{"compound": "lead tin selenide Pb₃SnSe₄", "space_group": "R3̄m", "method": "HSE06 hybrid DFT", "computed minimum vertical band gap [eV]": 0.496}
{"compound": "Al3PAs2", "space_group": "I-4m2", "method": "GW (G0W0@r2SCAN)", "computed minimum vertical band gap [eV]": 2.690}
{"compound": "O4 Pt1 Si2", "space_group": "P2₁/c", "system": "-2% uniaxial strain along [100]", "method": "r2SCAN+rVV10", "computed minimum vertical band gap [eV]": 1.176}
{"compound": "double perovskite barium yttrium niobate", "experimental value": "band gap = 3.8 eV (powder, diffuse reflectance)", "method": "DFT (PBEsol)", "computed minimum vertical band gap [eV]": 3.036}
{"compound": "BaCaAl4Se4Te4", "space_group": "C222", "system": "+1.5% uniaxial strain along [010], other dimensions held", "method": "DFT (PBEsol)", "computed minimum vertical band gap [eV]": 2.397}
{"compound": "ordered Ba₂.₅Sr₀.₅Ti₂O₇", "space_group": "Amm2", "system": "at 3 GPa", "method": "PBEsol+U", "computed minimum vertical band gap [eV]": 2.264}
{"compound": "PF₃ (phosphorus(III) fluoride)", "space_group": "Ama2", "system": "+1.5% biaxial strain in the (100) plane, other dimensions held", "method": "PBEsol+D3", "computed minimum vertical band gap [eV]": 5.911}
{"compound": "GeBi2Te4", "space_group": "R-3m", "system": "-1% biaxial strain in the (10-10) plane", "experimental value": "unstrained GeBi2Te4 (trigonal, R-3m): band gap = 0.19 eV", "method": "DSH", "computed minimum vertical band gap [eV]": 0.781}
{"compound": "ordered Mg₀.₄Hg₀.₂Zn₀.₄Se", "space_group": "I4̄m2", "method": "r2SCAN meta-GGA", "computed minimum vertical band gap [eV]": 1.404}
{"compound": "F3 Li1 Mo1 Na2 O3", "space_group": "R3", "method": "HSE12", "computed minimum vertical band gap [eV]": 6.256}
{"compound": "lanthanum yttrium scandium oxide LaY₄ScO₉", "space_group": "Cm", "method": "DFT (PBEsol)", "computed minimum vertical band gap [eV]": 3.757}
{"compound": "lutetium bismuth oxide LuBiO₄", "space_group": "P2₁/c", "system": "+1% uniaxial strain along [001]", "method": "HSE06 hybrid DFT", "computed minimum vertical band gap [eV]": 2.404}